Calculated properties

[HSE06@PBE] W2S3Te (space group Pmn2_1), 2D form, 2L: calculated band gap = 1.20 eV
[DFT (PBE)] Pt10TlInAsP (space group Pmm2): density of states within about 0.4 eV of the Fermi level = 0.246 states/eV per atom
[PBE+D3] Sn2Si3C4Ge (space group P3m1), P(C) (next to 3 Si and 1 Sn), 1 in every 16 substituted (remark: doubtful: it includes the strain energy of another functional's geometry): substitution energy = -0.84 eV
[rev-vdW-DF2] CdI2-type hafnium disulphide, 2D form, 2L: electron affinity = 5.32 eV
[PBE+D3(BJ)] cotunnite-type calcium fluoride(010) slab, 3.6 Å thick layer: ionization potential = 9.14 eV [experimental value: CaF2 (Fm-3m): ionisation energy = 11.96 eV (printed as work function, Fermi energy plus half the gap)]
[DFT (PBE)] Rb2S3 (space group Cmc21), (100) surface, 7.4 Å film: ionization potential = 4.42 eV
[r²SCAN+D3(BJ)] Be2ZnCdSe3Te (space group Pmm2): mean electron effective mass = 0.22 electron masses
[HSE06@PBE] theta-Al2O3 (space group C2/m): calculated band gap = 6.29 eV [experimental value: band gap = 7.4 eV (θ)]
[BLYP] hexagonal diamond silicon(10-10) slab, film thickness: 13.3 Å, termination: H (remark: doubtful: it includes the strain energy of another functional's geometry): surface energy relative to the bulk and H2 molecules = 0.020 J/m²
[PET-OMAD-S+D3(BJ) (machine-learned potential)] Zn2SnSiN4 (space group Pc): elastic Debye temperature = 547.5 K
[PET-OMat-S (machine-learned potential)] RuCoCu2(11-20) slab (space group P3m1), 3.9 Å thick layer: surface energy = 2.15 J/m²
[DFT (PBEsol)] FePt2Ni (space group Pmmm), (110) surface, 4.3 Å film: surface energy = 2.02 J/m²
[DFT (PBEsol)] molybdenum tetraphosphide(001) slab (space group C2/c), 10.8 Å thick layer: surface energy = 1.18 J/m²
[DFT (PBEsol)] Ti2GeSi3(100) slab (space group C2), 4.2 Å thick layer: density of states within about 0.2 eV of the Fermi level = 0.649 states/eV per atom
[PBE+D3(BJ)] Bi4Te5Se (space group R3m): density = 7.895 g/cm³, mean distance to the nearest neighbour = 3.062 Å, lattice constant a = 4.351 Å, lattice constant c = 59.77 Å, mean distance from Te to its 3 nearest neighbours = 3.124 Å, mean distance from Se to its 3 nearest neighbours = 2.911 Å
[DFT (PBEsol)] Ti3Nb3Al2C4 (space group P-3m1), Hf(Ti) (6-fold site), x_Hf = 11.1%: lattice constant a = 3.095 Å, lattice constant c = 18.72 Å, mean distance from the doped site to its 6 nearest neighbours = 2.242 Å, change in volume per atom = 1.151 %
[SCAN] CsRb3As4O8 (space group Pm) (remark: doubtful: it includes the strain energy of another functional's geometry): formation energy = -1.70 eV per atom
[DFT (PBEsol)] Ta2SiGe (space group Pmm2), V(Ge) (q = 0), 32-atom supercell, referenced to the pure elements: formation energy = 2.55 eV
[HSE06@PBE] BiSbTe3, In substituting for Bi in a sheet, 1 in 4 (remark: doubtful): calculated widest gap near the Fermi level = 0.861 eV
[vdW-DF-cx] HfTe2 (space group P-3m1), sheet, 3 layers: density of states within about 0.2 eV of the Fermi level = 0.283 states/eV per atom
[MACE-MPA-0 (machine-learned potential)] Al3AsP2O12 (space group C2): formation energy = -2.60 eV per atom
[PBE+D3] In3Se2S (space group Cm), sheet, 1 layer: calculated smallest direct gap = 1.762 eV
[MACE-MPA-0+D3(BJ) (machine-learned potential)] Sn4S5Se3 (space group P3m1), 2D form, thickness 1 layer: cleavage energy = 0.36 J/m²
[DFT (r2SCAN)] TiVRuC (space group P-3m1): formation energy = -0.57 eV per atom
[HSE06@PBE] demicheleite-(Cl) (bismuth sulfide chloride), Ge(Bi), 1 in every 8 substituted: calculated widest gap near the Fermi level = 1.153 eV, calculated gap between filled and empty levels = 1.002 eV, net spin moment of the cell = 1 μB, largest spin moment on one atom = 0.162 μB [experimental value: undoped BiSCl (Pnma): band gap = 1.89 eV (experimental value quoted from Springer Materials)]
[DFT (PBEsol)] Cu2NI (space group C2): volume = 19.3 Å³ per atom
[DFT (PBE)] rock-salt ScN (space group Fm-3m), neutral N vacancy, 32-atom cell: density of states within about 0.4 eV of the Fermi level = 0.138 states/eV per atom
[DFT (r2SCAN)] tantala(010) slab (space group Pmmn), 6.5 Å thick layer: electron affinity = 3.46 eV [experimental value: Ta2O5 (phase not stated): electron affinity = 3.3 eV]
[RPBE] L11 NiCu (remark: doubtful): net magnetic moment = 0.10 μB per atom
[DFT (PBEsol)] Ti2ZnSi(110) slab (space group Pmmm), 4.5 Å thick layer: surface energy = 2.01 J/m²
[DFT (LDA)] 1T-Nb2CS2 (space group P-3m1), sheet, 1 layer: cleavage energy = 0.24 J/m²
[DFT (LDA)] Li2AgPb, (110) thin film, around 9 angstroms thick, outermost lead swapped out for magnesium: density of states within about 0.2 eV of the Fermi level = 0.355 states/eV per atom